Computed values

In the lab, IrGa2 (Cmcm) shows a volume of 15.32 Å³/atom (diffraction). HSE06 predicts that IrGa$_2$ [#71] has a volume per atom of 17.0 A^3/atom.